{"formula": "antifluorite K2O", "sg": "Fm-3m", "xc": "vdW-DF2", "calculated band-gap energy [eV]": 1.64}
{"formula": "trigonal C2 Nb3 V1", "sg": "P3m1", "case": "+1.5% [1-100]/[11-20] shear strain", "xc": "GGA-PBE", "calculated band-gap energy [eV]": 0.00}
{"formula": "tetragonal Cd3 S1 Te2", "sg": "I-4m2", "case": "+2% biaxial strain parallel to (100)", "xc": "HSE", "calculated band-gap energy [eV]": 1.16}
{"formula": "rhombohedral N8 Pb3 Si3", "sg": "R3", "xc": "vdW-DF-cx", "calculated band-gap energy [eV]": 0.31}
{"formula": "chalcopyrite In0.5Ga0.5P", "case": "-3% biaxial strain parallel to (001)", "measured": "unstrained In0.5Ga0.5P (phase not stated): band gap 1.86 eV (lattice-matched to GaAs; varies with ordering)", "xc": "HSE06@PBE", "calculated band-gap energy [eV]": 2.06}
{"formula": "orthorhombic F8 Mg3 Pb1", "sg": "Cmmm", "xc": "mBJ", "calculated band-gap energy [eV]": 4.93}
{"formula": "orthorhombic Se2 Sn1 Sr1", "sg": "Imma", "xc": "PBE0@PBE", "calculated band-gap energy [eV]": 1.31}
{"formula": "Cu2InAlO4", "sg": "P-3m1", "xc": "r2SCANh", "calculated band-gap energy [eV]": 1.66}
{"formula": "monoclinic Ga1 Ge1 Sb3 Se8 Sn1", "sg": "Pm", "xc": "r²SCAN", "calculated band-gap energy [eV]": 0.00}
{"formula": "tetragonal Se2 Sn3 Te1", "sg": "I4/mmm", "case": "at the lattice parameters of Pb3Se2Te", "xc": "GGA-PBEsol", "calculated band-gap energy [eV]": 0.00}
{"formula": "monoclinic Al1 C2 N2 Nb3", "sg": "Cm", "xc": "GGA-PBE", "calculated band-gap energy [eV]": 0.00}
{"formula": "InAlN2", "sg": "P3m1", "measured": "Al0.5In0.5N (alloy, wurtzite, P63mc): optical gap 2.56 eV (film, sputtered on sapphire, degenerate n-type 10^20-10^21 cm-3, Burstein-Moss shifted)", "xc": "WC", "calculated band-gap energy [eV]": 0.97}
{"formula": "YInAl2O6", "sg": "P-3m1", "xc": "HSE", "calculated band-gap energy [eV]": 4.31}
{"formula": "Mo1 S3 Se3 W2", "case": "2D sheet", "xc": "GGA-PBEsol", "calculated band-gap energy [eV]": 1.75}
{"formula": "orthorhombic Pd1 Si3 Ti2 V2", "sg": "Pmmm", "case": "at the lattice parameters of Ti2V2Si3Ge", "xc": "GGA-PBE", "calculated band-gap energy [eV]": 0.00}
{"formula": "trigonal ordered Ga0.5Al0.5P0.875As0.125", "sg": "P3m1", "case": "+1% [0001] uniaxial strain, lateral dimensions fixed", "xc": "PBE0@PBE", "calculated band-gap energy [eV]": 2.48}
{"formula": "trigonal Cs1 Li1 O1 S1", "sg": "P3m1", "xc": "revPBE", "calculated band-gap energy [eV]": 1.05}
{"formula": "hexagonal BN", "case": "-0.8% uniaxial strain parallel to [1-100]", "measured": "unstrained BN (hexagonal, P63/mmc): band gap 6.4 eV (approximate)", "xc": "HSE06@PBE", "remark": "doubtful: the k-points may have missed a band edge, or a crossing of bands", "calculated band-gap energy [eV]": 4.80}
{"formula": "rhombohedral Al1 Ga1 Mg1 S4", "sg": "R3m", "xc": "r²SCAN", "calculated band-gap energy [eV]": 0.46}
{"formula": "monoclinic S1 Se1 Zr1", "sg": "P2/m", "measured": "S1 Se1 Zr1 (P-3m1): band gap 1.46 eV (single crystal, n-type, approximate)", "xc": "HSE", "calculated band-gap energy [eV]": 1.14}
{"formula": "tetragonal ordered AlP0.5As0.5", "sg": "P-4m2", "case": "+2% [110] uniaxial strain, lateral dimensions fixed", "xc": "HSE06@PBE", "calculated band-gap energy [eV]": 2.10}
{"formula": "rhombohedral Li1 O2 Sc1", "sg": "R-3m", "xc": "GGA-PBEsol", "calculated band-gap energy [eV]": 3.81}
{"formula": "cubic Al2 Ru1", "sg": "Fm-3m", "case": "at the lattice parameters of Al2Cu", "measured": "unstrained Al2 Ru1 (Fddd): band gap 0.3 eV (polycrystal, 95% dense, Arrhenius fit of resistivity above 500 K)", "xc": "LDA", "calculated band-gap energy [eV]": 0.00}
{"formula": "tetragonal ordered Hg0.5Zn0.5Te", "sg": "P-4m2", "case": "-1.5% biaxial strain parallel to (110)", "xc": "GGA-PBE", "calculated band-gap energy [eV]": 0.00}
{"formula": "Ge3Si7", "sg": "Imm2", "measured": "Si0.70Ge0.30 (alloy, amorphous): optical gap 1.5 eV (film, hydrogenated amorphous alloy)", "xc": "LDA", "calculated band-gap energy [eV]": 0.39}
{"formula": "rhombohedral Co1 Ni1 Si2 Ta2", "sg": "R3m", "case": "+1.12% [11-20]/[1-100] shear strain", "xc": "GGA-PBEsol", "calculated band-gap energy [eV]": 0.00}
{"formula": "orthorhombic Al5 As6 Ga1", "sg": "Pmm2", "xc": "GGA-PBEsol", "calculated band-gap energy [eV]": 1.32}
{"formula": "orthorhombic Br1 F3", "sg": "Cmc2_1", "case": "+1% biaxial strain parallel to (001)", "xc": "GW (G₀W₀@PBE)", "calculated band-gap energy [eV]": 5.31}
{"formula": "orthorhombic O4 Sn1 Zr1", "sg": "Pnc2", "xc": "GGA-PBE", "calculated band-gap energy [eV]": 2.88}
{"formula": "trigonal ordered Ga0.75Al0.25P0.875As0.125", "sg": "P3m1", "case": "+1.5% biaxial strain parallel to (0001)", "xc": "r²SCAN", "calculated band-gap energy [eV]": 1.48}
{"formula": "monoclinic ordered In0.5GaAl0.5Se3", "sg": "Cm", "xc": "PBE0@PBE", "calculated band-gap energy [eV]": 1.57}
{"formula": "trigonal C1 O1 Pb1 Zr1", "sg": "P3m1", "case": "at the lattice parameters of PbGeCO", "xc": "r2SCAN+rVV10", "calculated band-gap energy [eV]": 0.00}